Simulation summary

Crystal, Symmetry, System, Functional, Atomic volume [Å3/atom], lab value
potassium bromide, #216, -, BLYP, 53.9, KBr (Fm-3m): volume 35.69 Å³/atom (diffraction)
Pb₂SiSe₄, #14, (001)-plane biaxial strain: -1.5%, DFT (PBEsol), 27.4, unstrained Pb2SiSe4 (P21/c): volume 27.97 Å³/atom (diffraction)
hafnium(IV) carbide, #186, -, DFT (PBEsol), 14.3, -
MgPb₂S₂Se, #156, -, DFT (PBEsol), 23.8, -
Ni₄CoSrAs₃, #63, -, DFT (PBE), 15.2, -
Hg2AsF, R3m, -, DFT (PBE), 26.8, -
NbTi₂CN₂, #107, -, PET-OMat-S (machine-learned potential), 10.4, -
tetragonal zirconium oxide sulfide, #129, -, PET-OMAD-S (machine-learned potential), 13.4, ZrOS (P213): volume 15.40 Å³/atom (diffraction)
AlGaAs₂, #156, -, PET-OMAD-S (machine-learned potential), 22.8, -
Hg₃SSeTe, #156, (0001)-plane biaxial strain: -0.8%, revPBE, 31.9, -
sodium hexafluorocobaltate, #14, -, PBE+U, 12.9, -
GeSi₇, #12, (010)-plane biaxial strain: +1.5%, Tersoff (force field), 20.8, -
half-Heusler TiNiGe, F-43m, -, DFT-LDA, 14.3, -
CoFe₁₅, #221, +1% strain applied along the [001] axis, DFT (PBEsol), 11.0, -
Au₇Pt, #225, -, PET-OMat-S (machine-learned potential), 17.6, -
Ti₂PbSrO₆, #123, (001)-plane biaxial strain: +1.5%, DFT (PBE), 12.6, -
molybdic anhydride, #63, +1.2% strain applied along the [001] axis, rev-vdW-DF2, 12.7, unstrained MoO3 (Pnma): volume 12.69 Å³/atom (diffraction)
MnCdSSe, #8, (001)-plane biaxial strain: -0.5%, DFT (PBEsol), 24.4, -
InSc₄N₅, #12, -1% strain applied along the [010] axis, DFT (PBEsol), 11.4, -
CoSmCaO₄, #36, -, PBE+U, 11.9, -
Co₂CaC₂O₇, #155, -, PBE+U, 14.9, -
titanium, #191, -, DFT (PBEsol), 16.4, Ti (P63/mmc): volume 17.66 Å³/atom (diffraction)
GaNi₄V₄Si₃, #215, -, DFT (PBE), 13.9, -
tin(IV) oxide, #15, -, r2SCAN meta-GGA, 16.2, SnO2 (P42/mnm): volume 11.91 Å³/atom (diffraction)